Calculated properties

[mBEEF] Ni1 Pd1 Si1 (P4/nmm) (remark: doubtful: it includes the strain energy of another functional's geometry): formation energy per atom = -0.68 eV per atom
[HSE06+D3] ZrTiCl4Br4 (P-1), 2 + 2 superlattice: calculated band gap = 3.26 eV
[DFT-r2SCAN] Co2 Cu1 Pd1 Pt1 Si1 (Pmm2), m/n superlattice, m = 3, n = 3 (remark: doubtful: it includes the strain energy of another functional's geometry): formation energy per atom = 0.01 eV per atom
[DFT-HSE06] Ca4 Se1 Sr2 Te5 (C2/m): atomic volume = 33.0 Å³ per atom
[DFT (LDA)] Ti4CrWGa4 (P4/m) (remark: doubtful: it includes the strain energy of another functional's geometry): formation energy per atom = -0.30 eV per atom
[OFR2] Al3 Cu2 (P-3m1): electronic density of states near the Fermi level (within about 0.4 eV) = 0.251 states/eV per atom
[r2SCAN+D3(BJ)] S1 Se1 Ta1 (P3m1), m/n superlattice, m = 3, n = 3: crystallographic density Dx = 7.800 g/cm³, nearest-neighbor distance averaged over all atoms = 2.522 Å, lattice constant a = 3.385 Å, c = 18.80 Å, average bond length from Se to its 3 closest atoms = 2.585 Å, average bond length from S to its 3 closest atoms = 2.475 Å
[DFT-PBEsol] Co8 Pt1 Rh1 (P4/m), m/n superlattice, m = 1, n = 1: crystallographic density Dx = 11.30 g/cm³, nearest-neighbor distance averaged over all atoms = 2.452 Å, lattice constant a = 5.635 Å, c = 3.559 Å, average bond length from Rh to its 12 closest atoms = 2.522 Å, average bond length from Pt to its 12 closest atoms = 2.546 Å
[DFT-r2SCAN] fergusonite lutetium niobate (C2/c): calculated band gap = 4.07 eV
[DFT-r2SCAN] In1 La2 Ni4 Pb1 (Pmm2), m/n superlattice, m = 1, n = 1: atomic volume = 19.9 Å³ per atom
[r2SCAN+D3(BJ)] Nb1 S1 Se1 (R3m), m/n superlattice, m = 2, n = 2: crystallographic density Dx = 5.465 g/cm³, nearest-neighbor distance averaged over all atoms = 2.535 Å, lattice constant a = 3.393 Å, c = 37.30 Å, average bond length from Se to its 3 closest atoms = 2.585 Å, average bond length from S to its 3 closest atoms = 2.487 Å
[DFT-r2SCAN] Pt1 Ru1 V2 (Pmmm), m/n superlattice, m = 3, n = 3: atomic volume = 13.8 Å³ per atom
[revTPSS] Nb2 Ni1 Pt1 (Pmm2), m/n superlattice, m = 1, n = 1: electronic density of states near the Fermi level (within about 0.4 eV) = 0.945 states/eV per atom
[r2SCAN+rVV10] L12 Pt3Ga (Pm-3m) (remark: doubtful: it includes the strain energy of another functional's geometry): formation energy per atom = -0.47 eV per atom; vs measured: formation enthalpy -165 kJ/mol (powder, direct synthesis calorimetry at 1373 K)
[PET-OMat-S (machine-learned potential)] HfTiCo2B6 (Amm2), 1 + 1 superlattice: VRH shear modulus G = 190.6 GPa, Hill Young's modulus EH = 458.6 GPa, largest normal-mode wavenumber at the simulation cell's Brillouin-zone center = 847.2 cm⁻¹, polycrystalline Poisson's ratio ν (Hill average) = 0.203, polycrystalline P-wave velocity = 8.114 km/s, transverse sound velocity vt of the polycrystalline aggregate = 4.954 km/s
[DFT-HSE06] Fe4 Ta1 Zn1 (F-43m): calculated band gap = 0.00 eV
[DFT-r2SCAN] ordered SrAgBiSe1.5S1.5 (P-1), m/n superlattice, m = 2, n = 2: formation energy per atom = -0.99 eV per atom
[DFT-PBEsol] TiCrMn (I4mm): atomic volume = 12.2 Å³ per atom
[DFT-r2SCAN] Cr5 Sn1 (Cmmm): atomic volume = 12.7 Å³ per atom
[r2SCAN+rVV10] cobalt(II) selenide (CoSe), two-dimensional (2D) nanosheet, parallel-stacked bilayer, Se on top of Se: lattice constant a = 3.684 Å, nearest-neighbor distance averaged over all atoms = 2.261 Å, separation of the outermost nuclei along the surface normal = 9.428 Å, center-to-center interlayer distance = 6.373 Å
[DFT-PBEsol] Ge2 Po1 S1 Sn2 Te2 (Cmm2), m/n superlattice, m = 2, n = 2: atomic volume = 28.1 Å³ per atom
[DFT (LDA)] Ba1 Ge1 Pd1 Ru1 Si1 (C222), m/n superlattice, m = 1, n = 1: electronic density of states near the Fermi level (within about 0.4 eV) = 0.387 states/eV per atom
[DFT-r2SCAN] Ge1 Ru2 Si1 Zr1 (Pmmn), m/n superlattice, m = 2, n = 2: crystallographic density Dx = 8.142 g/cm³, nearest-neighbor distance averaged over all atoms = 2.487 Å, lattice constant a = 4.107 Å, unit-cell parameter b = 9.476 Å, c = 8.261 Å, average bond length from Si to its 5 closest atoms = 2.353 Å
[DFT-PBEsol] Co3 Ge2 Ru1 Si2 Y2 (Pmm2), m/n superlattice, m = 1, n = 1 (remark: doubtful): net magnetization = 0.03 Bohr magnetons per atom